DFT results

Formula & Symmetry & Theory & Remark & Result \\
\hline
MoRe2B & Cmcm & DFT-PBEsol & - & magnetic moment per atom 0.0 μB/atom \\
Hf9LiMg2N12 & P-3m1, trigonal & DFT-r2SCAN & - & E_f -1.8 eV atom⁻¹ \\
Pr3Nd2Pt2Bi & Fmm2 & DFT-r2SCAN & 4f levels left out & calculated VBM–CBM gap 0.0 eV \\
AgCl3Mg & R-3, rhombohedral & a hybrid's calculation of manganese's light (HSE06 ΔSCF on r²SCAN+U's structure, scaled to measurement) & - & emission energy E_em of Mn²⁺ 1.95 eV \\
MgCdZn2Se4 & I-42m & r²SCAN+rVV10 & - & shear modulus 21 GPa; modulus of elasticity in tension 56 GPa \\
Sc2TeSe2 & Immm & DFT-r2SCAN & - & r2SCAN electronic dielectric constant 9.80 \\
FeAl2SiN4 & Pmn21 & DFT-HSE06 & - & calculated VBM–CBM gap 3.4 eV \\
Cu3Ni4V2 & C2/m, monoclinic & DFT-r2SCAN & - & shear modulus 80 GPa; modulus of elasticity in tension 211 GPa \\
Ag3Cl4 & R-3m, rhombohedral & r²SCAN+rVV10 & the magnetic order is undecided & maximum local magnetic moment 0.12 Bohr magnetons; magnetisation μ_0M 0.05 T; magnitude of the spin polarization at the Fermi level 36 %; min(E_non-FM) − E_FM 0.6 meV per magnetic atom \\
GeSe & Pca2_1, orthorhombic & r²SCAN+D4 & - & shear modulus 11 GPa; modulus of elasticity in tension 28 GPa \\
Al2As4CdSi & P-42m, tetragonal & r²SCAN+rVV10 & - & average volume per atom 23 Å³/atom \\
N10NbSr5Ti4 & P4/n, tetragonal & r²SCAN+rVV10 & - & average volume per atom 15 Å³/atom \\